First-principles data

Within vdW-DF, monoclinic Mg$_{2}$Sb$_{2}$SeS$_{3}$I$_{2}$ (Cm) is found to have an average volume per atom of 28.6 Å³/atom.

orthorhombic CoVZr (Imma) was studied in DFT-PBEsol (remark: doubtful: the cell and its end members may not have kept one structure), where its excess enthalpy over a mechanical mixture of I4/mcm V$_{2}$Co and I4/mcm Zr$_{2}$Co equals -71.33 meV/atom.

Within HISS, tetragonal GeS$_{2}$ (I-42d) (-1.2% (110) biaxial strain) is found to have a min. optical phonon freq. at Γ (imag. as negative) of 102.8 1/cm.

tetragonal NbZrAs (I4/mmm) (+0.8% (001) biaxial strain) was studied in DFT (r2SCAN) (remark: without LO-TO splitting), where its highest Γ-point phonon frequency equals 274 1/cm.

Within DFT (LDA), Y2ZnGeN4 (I-4) is found to have a calculated E$_{g}$ (direct) of 2.348 eV.

Within hybrid DFT (HSE06), hexagonal Mn$_{2}$Ge (P6$_{3}$/mmc) is found to have a N(E) within ~0.2 eV of E$_{F}$ of 0.613 states/eV per atom, a spin polarisation of the electronic states near the Fermi level of -52.82 % and a maximum local spin moment of 4.261 Bohr magnetons.

PbRuTeO6 (P312) (-1% biaxial strain in the (0001) plane) was studied in SevenNet-0 (machine-learned potential), where its strain energy equals 1.453 meV/atom and its average in-plane stress (tensile positive) equals -1.558 GPa.

monoclinic VSrP$_{2}$O$_{8}$ (C2/m) was studied in DFT-PBEsol, where its total magnetic moment per atom equals 0.08 μ_B/atom.

Within DFT-PBEsol, monoclinic Ga$_{3}$AlHg$_{2}$Se$_{4}$ (Cm) is found to have an average volume per atom of 26.5 Å³/atom.

monoclinic NbYO$_{4}$ (P2/c) (uniaxial strain ∥ [100]: -2.4%) was studied in HISS, where its min. optical phonon freq. at Γ (imag. as negative) equals 137.0 1/cm.

tetragonal Al$_{2}$S$_{2}$Se (I4$_{1}$md) was studied in DFT (LDA), where its formation energy per atom equals -1.05 eV atom⁻¹.

Within DFT (r2SCAN), orthorhombic IrPtZr$_{2}$Si$_{2}$ (Pmn2$_{1}$) is found to have a N(E) within ~0.4 eV of E$_{F}$ of 0.461 states/eV per atom, a shear modulus (VRH average) of 115.8 GPa, a Hill-averaged Young's modulus of 292.8 GPa, a ν$_{H}$ of 0.264, a longitudinal sound velocity v$_{l}$ (polycrystalline) of 5.812 km s⁻¹ and a polycrystalline shear wave velocity of 3.290 km s⁻¹.

Within DFT-PBEsol, cubic AuFe$_{4}$Ti (F-43m) (remark: doubtful) is found to have a total magnetic moment per atom of 1.11 μ_B/atom.

tetragonal Ti$_{4}$N$_{5}$ (I4/m) was studied in hybrid DFT (HSE06), where its calculated band gap E$_{g}$ equals 0.00 eV.

Within DFT (r2SCAN), HfTe4 (P4/mcc) is found to have an average volume per atom of 32.2 Å³/atom.

Within hybrid DFT (HSE06), BaMgPH (P63mc) (-3% biaxial strain in the (0001) plane, other dimensions held) (remark: without LO-TO splitting) is found to have a highest Γ-point phonon frequency of 1217 1/cm.

Within hybrid DFT (HSE06), monoclinic HgCdSr$_{4}$As$_{4}$ (Cm) (-0.5% (001) biaxial strain) is found to have a min. optical phonon freq. at Γ (imag. as negative) of 48.73 1/cm.

Within M06, α-AgGaO2 (R-3m) (+6.75% shear strain between [1-100] and [11-20]) is found to have a calculated band gap E$_{g}$ of 2.71 eV. Experiment gives unstrained AgGaO2 (R-3m) an optical gap of 2.38 eV (optical onset).

Within DFT-PBEsol, hexagonal CoGe$_{2}$Al$_{6}$ (P-62m) is found to have a min. optical phonon freq. at Γ (imag. as negative) of 88.78 1/cm, a basal-plane resistivity due to electron-phonon scattering at 300 K of 21.64 μΩ-cm, a phonon resistivity ρ$_{ph}$ parallel to c at T = 300 K of 7.286 μΩ-cm, an electron-phonon coupling parameter of 0.295 and an electron mean free path (EMFP) at 300 K of 14.62 nm.

Within hybrid DFT (HSE06), orthorhombic MoHf$_{3}$N$_{4}$ (Pmm2) (remark: doubtful: it includes the strain energy of another functional's geometry) is found to have a formation energy per atom of -1.33 eV atom⁻¹.

monoclinic CdBeSe$_{2}$ (Cm) (-0.75% (010) biaxial strain) was studied in TASK, where its calculated band gap E$_{g}$ equals 3.03 eV.

Within DFT-PBEsol, Mg3Zn4O7 (R3m) (+2% biaxial strain in the (0001) plane) (remark: doubtful) is found to have an orientationally averaged electronic relative permittivity ε$_{r}$,∞ of 4.196 and a long-wavelength refractive index n$_{∞}$ averaged over polarisation directions of 2.048.

rhombohedral B$_{2}$AsSb (R3m) (uniaxial strain ∥ [1-100]: +3%) was studied in hybrid DFT (HSE06), where its calculated E$_{g}$ (direct) equals 1.679 eV.

hexagonal Cu$_{5}$Si (P-62m) (uniaxial strain ∥ [11-20]: -3%) was studied in optB88-vdW, where its N(E) within ~0.2 eV of E$_{F}$ equals 0.294 states/eV per atom, its strain energy equals 2.593 meV/atom and its uniaxial stress (tension positive) equals -2.134 GPa.